Calculated properties

Hf3V2N5 (space group R-3m, No. 166)
functional: SevenNet-0 (machine-learned potential)
second-order elastic constant C44: 79.55 GPa
isotropic Poisson ratio (VRH): 0.374
v_L (polycrystal): 5.559 km s⁻¹
aggregate shear-wave velocity V_S: 2.497 km s⁻¹
Debye characteristic temperature from elastic data: 385.1 K

RhCo (space group P-6m2, No. 187)
functional: MACE-MPA-0 (machine-learned potential)
second-order elastic constant C44: 97.74 GPa

Fe3Co2Pt7 (space group P-4m2, No. 115)
functional: MACE-MPA-0 (machine-learned potential)
second-order elastic constant C44: 126.3 GPa
isotropic Poisson ratio (VRH): 0.311
v_L (polycrystal): 4.845 km s⁻¹
aggregate shear-wave velocity V_S: 2.538 km s⁻¹
Debye characteristic temperature from elastic data: 348.5 K

magnesium metasilicate (MgSiO3) (space group R32, No. 155)
functional: MACE-MPA-0+D3(BJ) (machine-learned potential)
second-order elastic constant C44: 126.8 GPa

B4 magnesium selenide
functional: MACE-MPA-0+D3(BJ) (machine-learned potential)
second-order elastic constant C44: 15.45 GPa
isotropic Poisson ratio (VRH): 0.354
v_L (polycrystal): 4.694 km s⁻¹
aggregate shear-wave velocity V_S: 2.230 km s⁻¹
Debye characteristic temperature from elastic data: 251.8 K

Li2TaAsO6 (space group P4/m, No. 83)
functional: PET-OMat-S (machine-learned potential)
second-order elastic constant C44: 88.52 GPa

titanium dioxide (TiO2) (space group P4_2/mnm, No. 136), at the lattice parameters of SnO2
functional: PET-OMAD-S+D3(BJ) (machine-learned potential)
second-order elastic constant C44: 87.67 GPa
isotropic Poisson ratio (VRH): 0.185
v_L (polycrystal): 7.448 km s⁻¹
aggregate shear-wave velocity V_S: 4.628 km s⁻¹
Debye characteristic temperature from elastic data: 663.1 K
measured: unstrained TiO2 (rutile, P42/mnm): C44 125 GPa (single crystal, 293 K), Poisson's ratio 0.28, longitudinal speed of sound 9.262 km/s (single crystal, 298 K, Hill average from single-crystal constants, ultrasonic pulse), transverse speed of sound 5.137 km/s (single crystal, 298 K, Hill average from single-crystal constants, ultrasonic pulse), Debye temperature 760 K

Ag2CuSn (space group P3m1)
functional: PET-OMat-S (machine-learned potential)
second-order elastic constant C44: 11.00 GPa
isotropic Poisson ratio (VRH): 0.439
v_L (polycrystal): 3.153 km s⁻¹
aggregate shear-wave velocity V_S: 1.039 km s⁻¹
Debye characteristic temperature from elastic data: 132.9 K

SnSrHf2O6 (space group P4/mmm)
functional: SevenNet-0 (machine-learned potential)
second-order elastic constant C44: 65.65 GPa
isotropic Poisson ratio (VRH): 0.290
v_L (polycrystal): 6.050 km s⁻¹
aggregate shear-wave velocity V_S: 3.292 km s⁻¹
Debye characteristic temperature from elastic data: 451.6 K

GdAuSb2 (space group P4/nmm)
functional: MACE-MPA-0 (machine-learned potential)
second-order elastic constant C44: 39.44 GPa

FeMn2 (space group P-3m1, No. 164)
functional: MEAM (force field)
second-order elastic constant C44: 34.69 GPa
isotropic Poisson ratio (VRH): 0.370
v_L (polycrystal): 5.215 km s⁻¹
aggregate shear-wave velocity V_S: 2.371 km s⁻¹
Debye characteristic temperature from elastic data: 345.4 K

NiO (space group R-3m)
functional: PBE+U
second-order elastic constant C44: 114.3 GPa
largest local magnetic moment (spin contribution): 1.693 Bohr magnetons
isotropic Poisson ratio (VRH): 0.273
v_L (polycrystal): 7.204 km s⁻¹
aggregate shear-wave velocity V_S: 4.027 km s⁻¹
Debye characteristic temperature from elastic data: 629.3 K
measured: ordered moment 1.8 μB (NaCl type, rhombohedrally distorted, for Ni), Poisson's ratio 0.28 (single crystal, 298 K, Voigt-Reuss-Hill average of measured pseudocubic elastic constants), longitudinal speed of sound 6.58 km/s (trigonal, single crystal, 296 K, Hill average from single-crystal constants, ultrasonic pulse), transverse speed of sound 3.651 km/s (trigonal, single crystal, 296 K, Hill average from single-crystal constants, ultrasonic pulse), Debye temperature 571.8 K (trigonal, single crystal, 300 K, from elastic constants, ultrasonic pulse)

Mn3Co6In2Sb (space group P-3m1, No. 164)
functional: PET-OMat-S (machine-learned potential)
second-order elastic constant C44: 65.20 GPa

BaSrRu2O6 (space group P4/mmm)
functional: SevenNet-l3i5 (machine-learned potential)
second-order elastic constant C44: 63.05 GPa

ordered Cd0.5Hg0.5Te (space group P3m1, No. 156)
functional: Stillinger-Weber (force field)
second-order elastic constant C44: 15.42 GPa
isotropic Poisson ratio (VRH): 0.323
v_L (polycrystal): 3.059 km s⁻¹
aggregate shear-wave velocity V_S: 1.566 km s⁻¹
Debye characteristic temperature from elastic data: 161.5 K

HfP (space group Fm-3m)
functional: PBE
second-order elastic constant C44: 47.18 GPa
isotropic Poisson ratio (VRH): 0.270
v_L (polycrystal): 5.115 km s⁻¹
aggregate shear-wave velocity V_S: 2.870 km s⁻¹
Debye characteristic temperature from elastic data: 363.5 K